Calculated properties

DFT (r2SCAN) gives the (010) surface of orthorhombic TaWMo$_2$ (Immm) (4.5 Å thick layer) an average nearest-neighbor distance of 2.627 Å, a geometric slab thickness excluding atomic radii of 2.370 Å and a minimum atomic pair distance r$_{min}$ of 2.573 Å. DFT (r2SCAN) predicts that triclinic Hf$_4$Ga$_2$S (P-1) has an a-axis lattice constant of 3.746 Å, a cell length b of 5.724 Å, a lattice constant c of 6.775 Å, a D$_{calc}$ of 11.32 g cm⁻³, an average nearest-neighbor distance of 2.487 Å and a ⟨d$_{NN}$⟩ for Ga of 2.477 Å. MACE-MPA-0 (machine-learned potential) gives AgMnBr3 (C2/m) a cell volume per atom of 29.6 A^3/atom. DFT (PBEsol) gives a neutral missing nickel atom (v$_{Ni}$) (site 2 of 3) in tetragonal Y$_2$Ni$_4$CuAs$_3$ (P-4m2) (30-site supercell) a N(E) within ~0.4 eV of E$_F$ of 0.550 states/eV per atom. PET-OMat-S (machine-learned potential) gives neutral silicon on the nickel site (Si$_{Ni}$) in tetragonal ScRuNiSi$_2$ (I-4m2) (25-atom cell, μ$_i$ = μ$_i$(pure element)) a formation energy of 1.45 eV. HSE06+D3(BJ) gives a sheet of tetragonal V$_2$S (P4/nmm) (1-layer slab) a N(E) within ~0.2 eV of E$_F$ of 0.562 states/eV per atom. When undoped LiTaO3 (R3c) is measured, the band gap is 4.7 eV. DFT (r2SCAN) predicts that gallium incorporated on the tantalum sublattice (Ga$_{Ta}$) in LiNbO3-type LiTaO$_3$ (Ga doping level: 25%) has a theoretical largest E$_g$ near the Fermi energy of 3.685 eV and a theoretical energy separation between the highest filled and lowest empty states of 0.175 eV. SCAN predicts that a neutral missing indium atom (v$_{In}$) in tetragonal IrInO$_4$ (I4$_1$md) (24-site supercell) has a N(E) within ~0.4 eV of E$_F$ of 0.579 states/eV per atom. MACE-MPA-0 (machine-learned potential) predicts that the (100) surface of TiNiGe2 (P4/nmm) (7.4 Å film) has a surface energy γ of 1.51 J m⁻². LAK gives indium incorporated on the germanium sublattice (In$_{Ge}$) (next to 4 Ge) in orthorhombic ordered Ge$_{0.75}$Si$_{0.25}$ (Pmm2) (on 1 of 24 sublattice sites) (remark: doubtful: it includes the strain energy of another functional's geometry) an energy of substitution of 0.76 eV. hybrid DFT (HSE06) predicts that mercury incorporated on the zinc sublattice (Hg$_{Zn}$) in cubic Nb$_3$Zn (Pm-3n) (on 1 of 8 sublattice sites) has an energy of substitution of 0.15 eV. DFT (PBEsol) gives barium incorporated on the potassium sublattice (Ba$_{K}$) (8-fold site) in orthorhombic K$_2$As$_3$ (Fmmm) (on 1 of 12 sublattice sites) an energy of substitution of -0.79 eV. PET-OMat-S (machine-learned potential) predicts that monoclinic Nb$_2$Mo$_2$WAl (Cm) has a ΔE$_f$ of -0.06 eV atom⁻¹. OFR2 predicts that the (001) surface of FeAs4 (C2/m) (9.3 Å film) has a N(E) within ~0.2 eV of E$_F$ of 0.544 states/eV per atom. DFT (r2SCAN) gives the (010) surface of monoclinic Ag$_2$CdSiSeTe$_3$ (Cm) (8.8 Å thick layer) a theoretical band gap of 1.26 eV. hybrid DFT (HSE06) gives the (010) surface of orthorhombic TaW$_2$B$_4$ (Immm) (8.0 Å thick layer) (remark: doubtful: it includes the strain energy of another functional's geometry) a surface energy γ of 3.63 J m⁻². When WV2O6 (P42/mnm) is measured, the ordered moment is 0.9 μB (for V, neutron powder diffraction). hybrid DFT (HSE06) gives inverse trirutile WV$_2$O$_6$ a net μ$_{spin}$ per cell of 8 μB and a largest on-site spin moment of 1.627 μB. HSE12 predicts that a neutral missing zinc atom (v$_{Zn}$) (site 1 of 4) in trigonal ordered Sr$_{0.25}$Ca$_{0.75}$Zn$_2$ (P3m1) (36-site supercell) has a N(E) within ~0.4 eV of E$_F$ of 0.378 states/eV per atom. r2SCAN+rVV10 predicts that the (100) surface of tetragonal Nb$_6$NiCu (I4/mmm) (9.3 Å thick layer) has a N(E) within ~0.2 eV of E$_F$ of 0.974 states/eV per atom. HISS predicts that the (110) surface of cubic Cs$_2$NaTiF$_6$ (Fm-3m) (9.3 Å thick layer) (remark: doubtful: this k-mesh is coarse for a metal) has an electron affinity χ of 1.33 eV. DFT (r2SCAN) gives the (010) surface of Ti2W (P21/m) (11.2 Å film) an average nearest-neighbor distance of 2.640 Å, a geometric slab thickness excluding atomic radii of 8.864 Å and a minimum atomic pair distance r$_{min}$ of 2.582 Å. rev-vdW-DF2 gives Ge4Se3S (Cm) a N(E) within ~0.4 eV of E$_F$ of 0.095 states/eV per atom and an alloy formation enthalpy from the P3m1 parent compounds GeS and GeSe of 3.622 meV/atom. DFT (PBEsol) gives a neutral missing copper atom (v$_{Cu}$) in trigonal Li$_2$CuAs (P-3m1) (32-site supercell) an average outward movement of the atoms coordinating the defect site of -0.023 Å and a largest atomic shift in the host crystal of 0.108 Å. DFT (r2SCAN) predicts that the (11-20) surface of trigonal La$_2$Pt$_3$PdSn$_2$ (P3m1) (11.5 Å thick layer) has a N(E) within ~0.2 eV of E$_F$ of 0.645 states/eV per atom.